Calculated properties

Q: What does PBEsol+D3(BJ) give for monoclinic ZnSiPAs in No. 9?
A: The calculated band gap is 1.0 eV.

Task: estimate the vdW-DF2 result for SrPdSb2O6 in R3 (remark: doubtful: the cell is unstable against strain in DFT).
Answer: elastic stiffness coefficient c11 70.42 GPa, elastic stiffness coefficient c12 55.99 GPa, elastic stiffness coefficient c13 13.34 GPa, elastic stiffness coefficient c33 33.72 GPa and elastic stiffness coefficient c44 10.15 GPa

Q: What does DFT-PBEsol give for orthorhombic Cu₃Co₅ in No. 25 (with the lattice vectors of Rh₃Co₅)?
A: The electronic DOS in a window of about ±0.2 eV centered on the Fermi energy is 0.980 states/eV per atom, the spin polarisation near the Fermi level is -66.18 % and the highest spin magnetic moment among all atomic sites is 1.696 Bohr magnetons.

In experiments on BaAu5 (P6/mmm), the band gap is 0 eV (a metal, no gap).
Q: What does DFT-HSE06 give for hexagonal BaAu₅ in No. 191?
A: The calculated band gap is 0.0 eV.

As measured, unstrained Ti3NiS6 (R-3) has a volume of 16.95 Å³/atom (diffraction).
Task: estimate the DFT-r2SCAN result for rhombohedral Ti₃NiS₆ in No. 148 ((0001) in-plane biaxial strain of +1.6%).
Answer: average volume per atom 17 Å3/atom

Task: estimate the SevenNet-l3i5 (machine-learned potential) result for tetragonal PdGe₃P₄ in No. 121.
Answer: lowest q = 0 optical phonon frequency ν_opt (minus sign if imaginary) 55.70 1/cm

Q: What does DFT-HSE06 give for monoclinic PbTiAs₂O₈ in No. 12 ((010) in-plane biaxial strain of +3%)?
A: The lattice parameter along the a axis is 8.617 Å, the unit-cell parameter b is 5.387 Å, the length of lattice vector c is 7.725 Å, the density ρ is 4.939 g/cc, the average nearest-neighbor distance is 1.780 Å and the shortest bond length from O to its first coordination sphere is 1.662 Å.

Q: What does DFT-PBEsol give for hexagonal Na₂AgCuTe₂ in No. 187 (remark: doubtful: the gap is so narrow that the bands may be inverted)?
A: The conduction-band effective mass is 0.05 m0.